DFT results

* tungsten dioxide (P4$_2$/mnm), on the lattice of SnO2: DFT-PBEsol (remark: without LO-TO splitting) ω$_{max}$(Γ) 590 cm^-1
* Ni$_3$SeO$_6$ (R3): DFT (LDA) (remark: not the ground state) magnetization M 0.59 μB/atom
* Co$_2$FeAl (Fm-3m): DFT (LDA) DOS near E$_F$ (about ±0.2 eV) 0.375 states/eV per atom, average band velocity magnitude at E$_F$ 4.790 10⁵ m/s, spin polarization near the Fermi level 21.36 %, largest local magnetic moment (spin contribution) 2.628 μ_B [measured: CoFe0.5Al0.5 (Pm-3m): ordered moment = 2.68 μB (film, 10 nm, for Fe, 300 K, XMCD sum rules)]
* HgInGaTe$_4$ (I-4), +1.5% biaxial strain in the (001) plane: DFT (LDA) CBM effective mass 0.06 mₑ
* PbSrHfSnO$_6$ (Pmmm), at 6 GPa: DFT-PBE distance from O to its farthest first-shell neighbor 2.053 Å, ΔV/V$_0$ -3.539 %
* aluminum monoxycarbide (P-6m2), at 9 GPa: PBE0@PBE theoretical band-gap energy 3.91 eV
* Ni (Fm-3m), at 4.5 GPa: WC cell volume per atom 10.3 A^3/atom [measured: Ni (Fm-3m) at ambient pressure: volume = 10.94 Å³/atom (293 K, diffraction)]
* MgB$_2$H$_8$ (P-3m1): DFT-PBEsol (remark: doubtful: it includes the strain energy of another functional's geometry) E$_{form}$ -0.08 eV atom⁻¹
* CaPbTi2O6 (Pmm2): DFT-PBE ε$_s$ 22.1 [measured: Ca0.50Pb0.50TiO3 (alloy): static permittivity = 525 (298 K, approximate, ~80 nm thick polycrystalline film)]
* face-centered cubic molybdenum: DFT (r2SCAN) DOS near E$_F$ (about ±0.2 eV) 1.161 states/eV per atom, average band velocity magnitude at E$_F$ 5.641 10⁵ m/s
* cubic strontium titanate: DFT (r2SCAN) E$_{form}$ -3.50 eV atom⁻¹ [measured: formation enthalpy = -1672.4 kJ/mol, or -3.4666 eV/atom (298 K)]
* tritungsten carbide (Pnma): WC theoretical band-gap energy 0.00 eV
* Ru2IrNi2Al5 (P4mm), +1.5% biaxial strain in the (001) plane: DFT-PBEsol lattice strain perpendicular to the (001) planes -1.087 %
* MnSbS$_2$Br (C2/m), spins ferromagnetic: hybrid DFT (HSE06) magnetization M 1.00 μB/atom
* Pb$_3$STe$_2$ (I4/mmm), +1.6% biaxial strain in the (001) plane: DFT-PBE (remark: doubtful) m$_h$* (harmonic average over directions) 0.169 mₑ
* β-tin (I4$_1$/amd), -0.8% uniaxial strain along [110]: PET-OMAD-S (machine-learned potential) ΔE vs. the undeformed cell 0.294 meV per atom, uniaxial normal stress (compression negative) -0.441 GPa
* BeCdNCl (P3m1), at 10 GPa: DFT-PBEsol ΔV/V$_0$ -13.35 %
* K$_2$NaCl$_3$ (P-3m1), -2.4% biaxial strain in the (0001) plane: HSE06@PBE theoretical band-gap energy 6.32 eV
* GeScInS$_4$ (R3m): DFT (r2SCAN) m$_h$* (harmonic average over directions) 0.765 mₑ
* LiFePO4 (Pnma), -1% biaxial strain in the (001) plane: PET-OMat-S (machine-learned potential) cell volume per atom 10.6 A^3/atom [measured: unstrained LiFePO4 (Pnma): volume = 10.41 Å³/atom (293 K, diffraction)]
* Zr$_3$SnO$_8$ (I-42m): PET-MAD-S 1.6 (machine-learned potential) cell volume per atom 11.4 A^3/atom
* beta-NaFeO2-type zinc germanium nitride, +0.5% biaxial strain in the (001) plane: PET-MAD-S 1.6 (machine-learned potential) ΔE vs. the undeformed cell 0.709 meV per atom, mean in-plane normal stress in the tension-positive convention 1.984 GPa
* ordered Hf$_{0.5}$Zr$_{0.5}$N (Cm): rSCAN DOS near E$_F$ (about ±0.4 eV) 0.308 states/eV per atom
* ordered NiGe$_{0.25}$Si$_{0.75}$ (Pm): DFT (LDA) cell volume per atom 11.8 A^3/atom
* GaAlAsSb (P3m1): optB88-vdW bulk modulus 51 GPa
* pyrite-type gold diantimonide: PET-MAD-S 1.6 (machine-learned potential) cell volume per atom 25.7 A^3/atom [measured: volume = 24.60 Å³/atom (diffraction)]
* HfSn$_3$O$_8$ (P2/m): SevenNet-l3i5 (machine-learned potential) E$_{form}$ -2.12 eV atom⁻¹
* Ti$_3$VC$_2$N$_2$ (R-3m), -0.8% uniaxial strain along [0001]: DFT-PBE mean lateral strain ε$_{lat}$ 0.193 %
* Ba$_3$HfSn$_2$O$_9$ (Cmmm): DFT (r2SCAN) E$_{form}$ -2.93 eV atom⁻¹
* MoRuN$_2$ (P3m1), at 10 GPa: DFT-PBEsol DOS near E$_F$ (about ±0.2 eV) 0.688 states/eV per atom
* Ti$_2$Nb$_3$N$_5$ (R-3m), at 20 GPa: DFT-PBEsol cell volume per atom 9.5 A^3/atom
* 2H-zinc selenide: hybrid DFT (HSE06) theoretical smallest valence-to-conduction band gap at the same k-point 2.541 eV [measured: band gap = 2.8 eV (wurtzite)]